Simulation summary

formula; space group; method; electronic permittivity in r2SCAN; expt.
AsSe₂Te; P1; r²SCAN, on the structure from HSEsol; 6.88; -
ScGa3N4; Cm; r²SCAN, on the structure from HSE06; 5.77; -
indium monoselenide; R3m; r²SCAN, on the structure from HSE06+D3; 7.61; electronic permittivity = 7 (layered, along c, reflectivity)
ordered GeSe₀.₅S₀.₅; P2₁/m; r²SCAN, on the structure from r²SCAN+rVV10; 11.80; -